{"formula": "YRuSi", "sg": "Pnma", "xc": "DFT (PBEsol)", "atomic volume [Å³ per atom]": 17.4}
{"formula": "BiCaIO2", "sg": "#63", "xc": "r2SCAN meta-GGA", "atomic volume [Å³ per atom]": 21.7}
{"formula": "As2In5SbSnTe", "sg": "#1", "xc": "r2SCAN meta-GGA", "atomic volume [Å³ per atom]": 32.9}
{"formula": "Ge3NiPdRu2Si", "sg": "#8", "xc": "DFT (PBEsol)", "atomic volume [Å³ per atom]": 14.2}
{"formula": "Hf3In4", "sg": "#127", "xc": "PET-OMAD-S (machine-learned potential)", "atomic volume [Å³ per atom]": 22.7}
{"formula": "AsC4SbSn2Zr8", "sg": "#44", "xc": "MACE-MPA-0 (machine-learned potential)", "atomic volume [Å³ per atom]": 17.5}
{"formula": "MgY2", "sg": "#123", "xc": "MEAM (force field)", "atomic volume [Å³ per atom]": 28.8}
{"formula": "HgSnSe", "sg": "P3m1", "xc": "HSE06 hybrid DFT", "atomic volume [Å³ per atom]": 29.9}
{"formula": "Pt2NiAl3", "sg": "P4/mmm", "xc": "SevenNet-0 (machine-learned potential)", "remark": "doubtful: it relaxed to a cell whose proportions differ from the given one's by over 8%", "atomic volume [Å³ per atom]": 13.8}
{"formula": "Pd10ZnAg", "sg": "C2/m", "xc": "HSE06 hybrid DFT", "atomic volume [Å³ per atom]": 15.0}
{"formula": "AgCoLa2", "sg": "#11", "xc": "r2SCAN+rVV10", "atomic volume [Å³ per atom]": 24.8}
{"formula": "Bi2IO4Yb", "sg": "#123", "measured": "volume 17.92 Å³/atom (diffraction)", "xc": "r2SCAN meta-GGA", "atomic volume [Å³ per atom]": 18.5}
{"formula": "NaRhS2", "sg": "#164", "xc": "BEEF-vdW", "atomic volume [Å³ per atom]": 18.2}
{"formula": "CdHgSeTe4Zn3", "sg": "#6", "xc": "Stillinger-Weber (force field)", "atomic volume [Å³ per atom]": 29.2}
{"formula": "MgZn3S2Se2", "sg": "Pm", "xc": "HSE06 hybrid DFT", "atomic volume [Å³ per atom]": 22.2}
{"formula": "BaIr2O12Ru2Sr", "sg": "#5", "xc": "r2SCAN meta-GGA", "remark": "doubtful", "atomic volume [Å³ per atom]": 14.5}
{"formula": "Na2OsRuF12", "sg": "C2", "xc": "SevenNet-0 (machine-learned potential)", "atomic volume [Å³ per atom]": 15.7}
{"formula": "H3Nb2Se6Ta", "sg": "#8", "xc": "PET-MAD-S 1.6+D3(BJ) (machine-learned potential)", "atomic volume [Å³ per atom]": 16.7}
{"formula": "AgAl4Mg2Pd3", "sg": "#1", "xc": "r2SCAN meta-GGA", "atomic volume [Å³ per atom]": 16.4}
{"formula": "Hf4TaMo3Ge4", "sg": "Pm", "xc": "MACE-MPA-0 (machine-learned potential)", "atomic volume [Å³ per atom]": 17.3}
{"formula": "Cu5Ni4", "sg": "#139", "xc": "PET-OMat-S (machine-learned potential)", "atomic volume [Å³ per atom]": 11.3}
{"formula": "Mg2HgZnSe4", "sg": "Cm", "xc": "MACE-MPA-0 (machine-learned potential)", "atomic volume [Å³ per atom]": 27.2}
{"formula": "Ba5SSe3Te", "sg": "#44", "xc": "MACE-MPA-0 (machine-learned potential)", "atomic volume [Å³ per atom]": 37.8}
{"formula": "B4La2MnTi3", "sg": "#21", "xc": "DFT (PBEsol)", "atomic volume [Å³ per atom]": 15.6}